wulfenite (PbMoO4) (I41/a) was studied in r2SCAN, where its E_form equals -1.97 eV per atom. Experiment gives it a formation enthalpy of -1.817 eV/atom (wulfenite, 298.15 K).
BaAl2S4 (P3121) was studied in r2SCAN, where its E_form equals -1.58 eV per atom.
Within r2SCAN, Ba3InRu2O9 (P63/mmc) is found to have an E_form of -2.16 eV per atom.
Within PBEsol, Sc5Sb3 (P63/mcm) is found to have an E_form of -0.93 eV per atom. In the lab, Sc5Sb3 (Pnma) shows a formation enthalpy of -763 kJ/mol (give or take 0.029, at 298 K, by direct synthesis calorimetry).
Within r2SCAN, NbGaSb (P4/nmm) is found to have an E_form of -0.31 eV per atom.
Zn2VO(PO4)2 (I4cm) was studied in r2SCAN+U, where its E_form equals -2.32 eV per atom.
Within HSE06, Na2BeP2O7 (C2) is found to have an E_form of -2.44 eV per atom.
chalcopyrite CuInSe2 (I-42d) was studied in HSE06, where its E_form equals -0.60 eV per atom. Experimentally, it has a formation enthalpy of -200 kJ/mol.